Computed values

When Rb2MoO4 (C2/m) is measured, the volume is 20.24 Å³/atom (diffraction). Within r2SCAN, rubidium molybdate in Fd3̄m is found to have a volume of 19.6 Å³/atom. Within r2SCAN+rVV10, a (011̄1)-oriented Pt₂Hg surface in P3̄m1 is found to have a surface energy of 1.10 J/m2. K5Cu7O6 in Immm (temperature: 300) was studied in Boltzmann equation in PET-MAD, on a structure that the potential relaxed and DFT didn't, where its mean lattice thermal conductivity at 300 K by the Boltzmann equation in a learned potential equals 0.73 W/(m K), its lattice thermal conductivity in its best direction at 300 K by the Boltzmann equation in a learned potential equals 0.92 W/(m K), its lattice thermal conductivity in its worst direction at 300 K by the Boltzmann equation in a learned potential equals 0.63 W/(m K), its ratio of the best direction's lattice thermal conductivity to the worst's at 300 K by the Boltzmann equation in a learned potential equals 1.45, its mean lattice thermal conductivity with one isotope of each element at 300 K by the Boltzmann equation in a learned potential equals 0.73 W/(m K) and its mean width of the phonons, as a share of their frequency, at 300 K by the Boltzmann equation in a learned potential equals 4.07 %. ScAl₁₃N₁₄ in P3 was studied in r2SCAN, where its formation energy equals -1.63 eV/atom. Within HSE06, Zn₄GeO₆ in R3 is found to have a volume of 13.1 Å³/atom. ZrNb2C3 in P-3m1 was studied in r2SCAN, where its spread of the superconducting gap over the Fermi surface in r2SCAN, with any correction for spin-orbit coupling equals 20 %, its London penetration depth without defects equals 48 nm, its coherence length without defects in r2SCAN, with any correction for spin-orbit coupling equals 66 nm, its product of λ and the phonons' mean square energy in r2SCAN, with any correction for spin-orbit coupling equals 1233 meV² and its logarithmic mean energy of the phonons that couple in r2SCAN, with any correction for spin-orbit coupling equals 29.0 meV. Within r2SCAN+rVV10, NH4In4I5 in P-4 is found to have a theoretical band gap of 1.72 eV. Within r2SCAN, vanadium monoxide in Cmcm is found to have a bulk modulus of 192 GPa.